{"compound": "gallium(III) chloride (GaCl3)", "space_group": "P-1", "method": "r²SCAN+D3(BJ)", "lowest optical phonon at the zone centre (negative if imaginary) [cm⁻¹]": 34.11}
{"compound": "platinum monoboride (PtB)", "space_group": "P-3m1", "method": "PET-OMAD-S (machine-learned potential)", "bulk modulus [GPa]": 198}
{"compound": "AgInTe2", "space_group": "I-42d", "method": "PET-OMAD-S (machine-learned potential)", "remark": "without LO-TO splitting", "top optical phonon [cm⁻¹]": 166, "observed": "highest zone-centre phonon 168 cm⁻¹ (far-infrared reflectivity)"}
{"compound": "Zr3Ga", "space_group": "Pm-3n", "method": "LDA", "volume [Å³ per atom]": 19}